First-principles data

orthorhombic EuCdGeS4 (No. 40) was studied in vdW-DF-cx, where its lattice constant a equals 10.046 angstrom, its unit cell dimension b equals 9.920 angstrom and its c equals 6.432 angstrom. Experiment gives Rb (Im-3m) a = 5.6 Å (bcc). cubic rubidium (No. 229) was studied in MS2, where its lattice constant a equals 5.640 angstrom. Experimentally, Rh (Fm-3m) has a = 3.803 Å (fcc, 293 K). Within r²SCANh, face-centered cubic rhodium is found to have a lattice constant a of 3.784 angstrom. Measurements on TmTe (Fm-3m) find a = 6.33 Å (NaCl structure). Within PBE0, NaCl-type thulium monotelluride (4f electrons treated as valence) is found to have a lattice constant a of 6.414 angstrom. When WB (I41/amd) is measured, a = 3.115, c = 16.92 Å (α-MoB type, tetragonal). Within SCAN, α-WB (I41/amd) is found to have a lattice constant a of 3.115 angstrom and a c of 16.857 angstrom. When CrSb2 (Pnnm) is measured, a = 6.025, b = 6.871, c = 3.271 Å (powder, X-ray diffraction, on the paper's own axes). Within r²SCANh, orthorhombic chromium diantimonide (No. 58) is found to have a lattice constant a of 6.138 angstrom, a unit cell dimension b of 6.983 angstrom and a c of 3.297 angstrom. Within r²SCANh, orthorhombic BaLa2In2Se7 (No. 55) is found to have a lattice constant a of 12.212 angstrom, a unit cell dimension b of 13.055 angstrom and a c of 4.217 angstrom. In experiments on MnPt (P4/mmm), a = 2.83, c = 3.66 Å (diffraction). tetragonal platinum manganese (No. 123) was studied in HSEsol, where its lattice constant a equals 2.842 angstrom and its c equals 3.624 angstrom. Experiment gives Ba3NiSb2O9 (P63mc) a = 5.837, c = 14.392 Å (hexagonal elpasolite, X-ray diffraction). hexagonal Ba3NiSb2O9 (No. 186) was studied in r²SCAN+U, where its lattice constant a equals 5.802 angstrom and its c equals 14.352 angstrom. When TiN (Fm-3m) is measured, a = 4.225 Å (NaCl type (B1)). delta-titanium nitride was studied in r²SCAN+D4, where its lattice constant a equals 4.220 angstrom. Experimentally, InSb2S4Cl (C2/m) has a = 19.877, b = 3.852, c = 11.484 Å (293 K, X-ray diffraction, on the paper's own axes). Within RPBE, monoclinic InSb2S4Cl (No. 12) (remark: it relaxed far from the starting structure) is found to have a lattice constant a of 23.010 angstrom, a unit cell dimension b of 3.922 angstrom, a c of 15.038 angstrom and an angle β between lattice vectors a and c of 128.22 °. Measurements on Cs2TeI6 (Fm-3m) find a = 11.691 Å (single crystal, 293 K, single-crystal X-ray diffraction). Within r²SCANh, vacancy-ordered double perovskite cesium tellurium iodide is found to have a lattice constant a of 11.863 angstrom. Measurements on GeP (C2/m) find a = 15.195, b = 3.634, c = 9.194 Å (single crystal, single-crystal X-ray diffraction, on the paper's own axes). monoclinic germanium phosphide was studied in r²SCAN+D3, where its lattice constant a equals 15.499 angstrom, its unit cell dimension b equals 3.628 angstrom, its c equals 9.288 angstrom and its angle β between lattice vectors a and c equals 102.92 °. Measurements on SrTe (Fm-3m) find a = 6.66 Å (cF8). Within DFT (PBEsol), rock-salt SrTe (Fm-3m) is found to have a lattice constant a of 6.611 angstrom. In experiments on CsLu7Se11 (Cmce), a = 15.849, b = 13.858, c = 19.509 Å (293 K, diffraction, on the paper's own axes). Within DFT-LDA, orthorhombic CsLu7Se11 (No. 64) is found to have a lattice constant a of 15.512 angstrom, a unit cell dimension b of 13.561 angstrom and a c of 19.118 angstrom. As measured, TiCoSn (F-43m) has a = 5.997 Å (diffraction). Within r2SCAN meta-GGA, half-Heusler TiCoSn is found to have a lattice constant a of 5.934 angstrom. In the lab, EuVO4 (I41/amd) shows a = 7.21, c = 6.36 Å (powder XRD). Within r2SCAN meta-GGA, tetragonal europium orthovanadate (No. 141) is found to have a lattice constant a of 7.247 angstrom and a c of 6.360 angstrom. When CeRhAs (Pnma) is measured, a = 7.535, b = 4.308, c = 7.365 Å (on the paper's own axes). orthorhombic CeRhAs (No. 62) was studied in PBE+D3, where its lattice constant a equals 7.081 angstrom, its unit cell dimension b equals 4.348 angstrom and its c equals 7.409 angstrom. In experiments on RbSb (P212121), a = 7.197, b = 7.315, c = 12.815 Å (diffraction, on the paper's own axes). orthorhombic RbSb (No. 19) was studied in r²SCAN+D4, where its lattice constant a equals 7.225 angstrom, its unit cell dimension b equals 7.351 angstrom and its c equals 12.845 angstrom. In the lab, NH6AsO4 (I-42d) shows a = 7.694, c = 7.718 Å (tetragonal, paraelectric). Within DFT-LDA, KDP-type ammonium dihydrogen arsenate is found to have a lattice constant a of 7.453 angstrom and a c of 7.698 angstrom. As measured, CuAlS2 (I-42d) has a = 5.323 Å. chalcopyrite copper aluminum disulfide was studied in r2SCAN meta-GGA, where its lattice constant a equals 5.294 angstrom and its c equals 10.478 angstrom. When TmNi2B2C (I4/mmm) is measured, a = 3.487, c = 10.586 Å (295 K, neutron diffraction). Within BLYP, tetragonal thulium nickel borocarbide (No. 139) is found to have a lattice constant a of 3.543 angstrom and a c of 10.594 angstrom. Within DFT (PBE), Ba8Sn4S15 (Pca21) is found to have a lattice constant a of 29.037 angstrom, a unit cell dimension b of 8.688 angstrom and a c of 25.628 angstrom. In the lab, Zr (P63/mmc) shows a = 3.23, c = 5.13 Å (hexagonal). α-Zr (P63/mmc) was studied in r²SCAN+rVV10, where its lattice constant a equals 3.234 angstrom and its c equals 5.137 angstrom. Measurements on AgSbO3 (Fd-3m) find a = 10.32 Å (pyrochlore type, X-ray powder diffraction). cubic pyrochlore silver antimonate was studied in r2SCAN meta-GGA, where its lattice constant a equals 10.296 angstrom. Measurements on PbHfO3 (Pbam) find a = 5.858, b = 11.722, c = 8.225 Å (diffraction, on the paper's own axes). Within vdW-DF3-opt2, antiferroelectric orthorhombic lead hafnate is found to have a lattice constant a of 5.852 angstrom, a unit cell dimension b of 11.744 angstrom and a c of 8.194 angstrom. Experimentally, HfAu (P4/nmm) has a = 3.46 Å (TiCu type (B11)). Within MS2, HfAu (P4/nmm) is found to have a lattice constant a of 3.452 angstrom and a c of 6.282 angstrom. triclinic tungsten oxytetrafluoride (No. 2) was studied in DFT (PBEsol) (remark: it relaxed far from the starting structure), where its lattice constant a equals 5.823 angstrom, its unit cell dimension b equals 9.054 angstrom, its c equals 9.155 angstrom, its unit cell angle ∠(b, c) equals 110.41 °, its angle β between lattice vectors a and c equals 91.46 ° and its lattice angle γ equals 90.55 °. Measurements on CrF3 (R-3c) find a = 4.986, c = 13.214 Å (time-of-flight neutron powder diffraction). Within OFR2, CrF3 (R-3c) is found to have a lattice constant a of 4.893 angstrom and a c of 13.208 angstrom. Within r2SCAN meta-GGA, orthorhombic HfAu3 (No. 59) is found to have a lattice constant a of 4.814 angstrom, a unit cell dimension b of 6.059 angstrom and a c of 4.909 angstrom. Measurements on CeB4 (P4/mbm) find a = 7.208, c = 4.091 Å. Within LAK, tetragonal cerium tetraboride (No. 127) is found to have a lattice constant a of 7.235 angstrom and a c of 4.117 angstrom. In the lab, RhSi (P21/c) shows a = 4.589, b = 4.573, c = 5.524 Å (powder, on the paper's own axes). Within MS2, monoclinic rhodium silicide (No. 14) is found to have a lattice constant a of 4.579 angstrom, a unit cell dimension b of 4.575 angstrom, a c of 5.520 angstrom and an angle β between lattice vectors a and c of 116.22 °.